DFT results

Task: estimate the PBEsol result for substitutional Co on the Fe site (CoFe) (site 2 of 2) in tetragonal UFe8Al4 in I4/mmm (dopant: Co, 6.25%) (remark: doubtful).
Answer: N(E) within ~0.4 eV of E_F 1.099 states/eV per atom, spin polarisation in the vicinity of the Fermi level -18.58 % and maximum spin magnetic moment on a single atom 1.754 μ_B

Q: What does BEEF-vdW give for Ti2ZnAl3 in P63/mmc (remark: doubtful: it includes the strain energy of another functional's geometry)?
A: The heat of formation is -0.33 eV per atom.

Task: estimate the r2SCAN result for a (11-20) slab of trigonal GaAl2N2P in P3m1 (film thickness 10.0 Å).
Answer: ⟨d_NN⟩ 1.947 Å, film thickness (nucleus to nucleus) 9.822 Å and minimum interatomic distance 1.819 Å

Task: estimate the SevenNet-0 (machine-learned potential) result for hexagonal Au3Zn in P-6m2.
Answer: Hill-averaged shear modulus G_H 12.40 GPa, Hill Young's modulus E_H 35.99 GPa, C11 127.2 GPa, C12 113.0 GPa, C13 120.7 GPa and C33 188.3 GPa

Q: What does r2SCAN give for a (001) slab of monoclinic LaSe2 (lanthanum diselenide) in P21/c (film thickness 16.8 Å)?
A: The theoretical bandgap is 1.27 eV.
In the lab, LaSe2 (P21/c) shows a band gap of 1.06 eV (film, optical transmission).

Task: estimate the mBEEF result for Al substituting for B in tetragonal Fe2B in I4/mcm (1 in 8).
Answer: N(E) within ~0.4 eV of E_F 0.480 states/eV per atom, spin polarisation in the vicinity of the Fermi level -46.74 % and maximum spin magnetic moment on a single atom 2.527 μ_B

Q: What does r2SCAN give for a (001) slab of monoclinic Au3Ag2Zn2 in C2/m (film thickness 18.9 Å)?
A: The electron work function is 4.61 eV.

Q: What does PBEsol give for a (101) slab of tetragonal Mo5Ir4Ni in P4/mmm (film thickness 10.8 Å)?
A: The N(E) within ~0.2 eV of E_F is 0.872 states/eV per atom.

Q: What does PBEsol give for a neutral N interstitial (N_i) in triclinic Mo2NiAl9 in P1 (36-atom host supercell)?
A: The N(E) within ~0.4 eV of E_F is 0.395 states/eV per atom.

Task: estimate the LDA result for a (001) slab of monoclinic Zr5S2 in C2/c (film thickness 15.9 Å).
Answer: electron work function 3.84 eV

Task: estimate the PBEsol+DMFT result for cubic VCrMnGe in F-43m.
Answer: largest lasting magnetic moment of any d shell in the paramagnetic regime 0.806 μ_B, maximum instantaneous local moment of a d shell 2.135 μ_B and QP mass enhancement 1.813

Q: What does r2SCAN give for substitutional P on the Te site (PTe) (site 1 of 2) in tetragonal ordered BeSe0.25Te0.75 in P-4m2 (sublattice concentration 1/24)?
A: The cell parameter a is 3.900 Å, the cell length c is 11.02 Å, the ⟨d⟩ from the doped site to its 4 NNs is 2.143 Å and the lattice volume change on a per-atom basis is -1.292 %.

Task: estimate the HSE06 result for substitutional Ga on the Al site (GaAl) (site 2 of 5) in monoclinic InAl5P2Sb4 in Cm (dopant: Ga, 20%).
Answer: theoretical largest gap near E_F 0.569 eV and theoretical E_LUMO − E_HOMO 0.569 eV

Task: estimate the PBEsol result for substitutional Ge on the Si site (GeSi) (next to 1 Ir, 1 Si and 7 Y) in monoclinic Y2IrSi2 in C2/m (sublattice concentration 1/12) (remark: doubtful: the average over energy may be far from the value at the Fermi level itself, and can even change the other way).
Answer: N(E) within ~0.4 eV of E_F 0.588 states/eV per atom

Task: estimate the LDA result for a neutral Se-on-Pt antisite (SePt) (next to 3 Se and 3 Te) in trigonal PtSeTe in P-3m1 (36-atom host supercell).
Answer: N(E) within ~0.4 eV of E_F 0.353 states/eV per atom

Task: estimate the PBEsol result for orthorhombic LuAu3 in Pmmn.
Answer: N(E) within ~0.4 eV of E_F 0.349 states/eV per atom, Hill-averaged shear modulus G_H 39.79 GPa, Hill Young's modulus E_H 108.7 GPa, ν_H 0.366, polycrystalline longitudinal sound velocity 3.309 km s⁻¹ and polycrystalline transverse sound velocity 1.521 km s⁻¹

Task: estimate the HSE12s result for monoclinic ordered Cd0.25Hg0.25Zn0.5Se in Pm (remark: doubtful).
Answer: directional harmonic mean hole mass ⟨1/m_h*⟩⁻¹ 0.298 m_0

Q: What does r2SCAN+SOC give for a (11-20) slab of WC-type ruthenium monoboride (film thickness 9.9 Å) (remark: doubtful: it includes the strain energy of another functional's geometry)?
A: The surface energy is 3.14 J/m2.

Task: estimate the r2SCAN+D3(BJ) result for a (110) slab of orthorhombic InGaAlP3 in Cmc21 (film thickness 11.6 Å).
Answer: conduction band minimum below the vacuum level 3.73 eV

Q: What does PBEsol give for tetragonal ordered Mg0.2Zn0.8Sc in P4/mmm?
A: The theoretical bandgap is 0.00 eV.

Task: estimate the r2SCAN+SOC result for Ta substituting for Ti (site 1 of 5) in TiAl in P3m1 (1 in 20) (remark: doubtful: it includes the strain energy of another functional's geometry).
Answer: substitutional energy 0.32 eV

Task: estimate the LDA result for a neutral Br self-interstitial (Br_i) in tetragonal Cs2AuBr7 in I4/mmm (30-atom supercell, elemental reference states) (remark: doubtful: it includes the strain energy of another functional's geometry).
Answer: formation energy E_f -0.20 eV

Task: estimate the evGW@r2SCAN result for a neutral Sb-on-In antisite (SbIn) in trigonal ordered In0.25Al0.75P0.5Sb0.5 in P3m1 (32-atom host supercell).
Answer: theoretical largest gap near E_F 0.456 eV and theoretical E_LUMO − E_HOMO 0.456 eV

Task: estimate the PBEsol result for a (010) slab of monoclinic Ti3In2Se6 in C2/m (film thickness 16.0 Å).
Answer: electron work function 4.28 eV